Computed values

Formula; Space group; Method; Result; experiment
YTe2; P4/nmm; r2SCAN+rVV10; cell volume per atom 28.9 A^3/atom; -
ThO(CN2); Cmcm; r2SCAN; magnetic moment per atom 0.00 Bohr magnetons per atom; -
CsAsO3; Pma2; HSE06; theoretical energy gap 5.05 eV; -
Cs3InP2; Ibam; r2SCAN+rVV10; cell volume per atom 37.0 A^3/atom; Cs3InP2 (P-1): volume 38.09 Å³/atom (diffraction)